Crystal & Symmetry & System & Method & Remark & Result & experimental value \\
\hline
Ca₂PdIn & P4/mmm & cadmium replacing indium (CdIn), 1 in every 8 substituted & r2SCAN meta-GGA & doubtful: the k-mesh, or the interpolation on it, may be too coarse & a-axis length 3.572 angstrom; lattice constant c 7.767 angstrom; average distance from the dopant site to its 14 nearest neighbors 3.471 angstrom & - \\
RbCu₂Br₃ & Cmcm & - & r2SCAN meta-GGA & - & a-axis length 10.18 angstrom; unit-cell edge length b 12.92 angstrom; lattice constant c 5.197 angstrom & - \\
Ga₂Te₅ & I4/m & chromium replacing gallium (CrGa), 1 in every 8 substituted & r2SCAN meta-GGA & - & a-axis length 8.112 angstrom; lattice constant c 6.995 angstrom; average distance from the dopant site to its 4 nearest neighbors 2.670 angstrom; ΔV_atom/V_atom 0.131 % & - \\
RbAmCO₅ & P6₃/mmc & tungsten replacing americium (WAm), 1 in every 6 substituted & GGA-PBEsol & - & a-axis length 5.035 angstrom; lattice constant c 11.11 angstrom; average distance from the dopant site to its 2 nearest neighbors 1.799 angstrom; ΔV_atom/V_atom 1.300 % & - \\
Mg3STe2 & Imm2 & - & HSE06 hybrid DFT & - & a-axis length 7.545 angstrom; unit-cell edge length b 13.17 angstrom; lattice constant c 4.370 angstrom; density 3.380 g cm⁻³; average nearest-neighbor distance 2.573 angstrom; average bond length from S to its 4 closest atoms 2.492 angstrom & - \\
FrRuF₆ & R3̄m & - & HSE06 hybrid DFT & - & a-axis length 8.232 angstrom; lattice constant c 8.349 angstrom; density 4.454 g cm⁻³; average nearest-neighbor distance 2.031 angstrom; shortest interatomic distance 1.855 angstrom & - \\
TaRuGe & P6̄m2 & - & r2SCAN meta-GGA & - & a-axis length 4.270 angstrom; lattice constant c 2.905 angstrom; density 12.84 g cm⁻³; average nearest-neighbor distance 2.597 angstrom; shortest interatomic distance 2.465 angstrom & - \\
orthorhombic MgGeN2 & Pna21 & Ga substituting for Ge, 1 in 8 & r2SCAN meta-GGA & - & a-axis length 5.517 angstrom; unit-cell edge length b 6.620 angstrom; lattice constant c 5.175 angstrom; average distance from the dopant site to its 4 nearest neighbors 1.933 angstrom; ΔV_atom/V_atom 0.639 % & - \\
BaCaCoN₂ & C2/m & sulfur replacing nitrogen (SN) (5-fold site), with 8.33% sulfur & GGA-PBEsol & - & a-axis length 12.10 angstrom; unit-cell edge length b 4.984 angstrom; lattice constant c 8.252 angstrom; average distance from the dopant site to its 2 nearest neighbors 2.173 angstrom; ΔV_atom/V_atom 2.876 % & - \\
BaMgF₄ & Cmc2₁ & - & HSE06 hybrid DFT & - & a-axis length 4.113 angstrom; unit-cell edge length b 14.72 angstrom; lattice constant c 5.860 angstrom; density 4.449 g cm⁻³; average nearest-neighbor distance 2.085 angstrom; shortest interatomic distance 1.947 angstrom & a = 4.124, b = 14.501, c = 5.817 Å (200 K, diffraction, on the paper's own axes), density 4.539 g/cm³ (orthorhombic, 293 K, X-ray density) \\
A15 Cr3Rh & Pm-3n & - & r2SCAN meta-GGA & - & a-axis length 4.586 angstrom; density 8.913 g cm⁻³; average nearest-neighbor distance 2.361 angstrom; average bond length from Rh to its 12 closest atoms 2.564 angstrom & a = 4.656 Å (A15, annealed at 1200 C) \\
CrIrPt₂ & P4/mmm & copper replacing platinum (CuPt), 1 in every 16 substituted & r2SCAN meta-GGA & - & a-axis length 3.845 angstrom; lattice constant c 3.878 angstrom; average distance from the dopant site to its 12 nearest neighbors 2.700 angstrom; ΔV_atom/V_atom -0.599 % & - \\